Cl on strained Si(111) (ε = +1%)
functional: VASP (PBE)
grafting energy E$_{graft}$: -0.573 eV per site
ionisation potential I$_p$: 5.67 eV
electron affinity χ: 5.16 eV

Pd6Tl2B [I4/mmm], no spin
functional: DFT-r2SCAN
volume: 16 Å³/atom

trigonal RbLuW$_2$O$_8$ [#164]
functional: DFT-r2SCAN
crystallographic density D$_x$: 5.37 g/cm^3
energy relative to competing phases: 38 meV atom⁻¹
energy of cohesion: 6.36 eV atom⁻¹

Cs2CaI4 [I4/mmm]
functional: r2SCAN+rVV10
ΔE$_f$: -1.8 eV atom⁻¹

palmierite-type strontium orthovanadate
functional: r2SCAN+rVV10
volume: 14 Å³/atom
expt.: volume = 14.10 Å³/atom (diffraction)

cubic RuBe$_2$Si [#216]
functional: DFT-r2SCAN
magnetic moment: 0.0 Bohr magnetons per atom

Be [P63/mmc], (0001) surface
functional: DFT-r2SCAN
surface energy σ: 1.8 J m-2
expt.: Be (hcp, P63/mmc): mean surface energy = 1 J/m²

Pt2In3 [P-3m1], (11-20) surface
functional: DFT-PBE
surface energy σ: 0.8 J m-2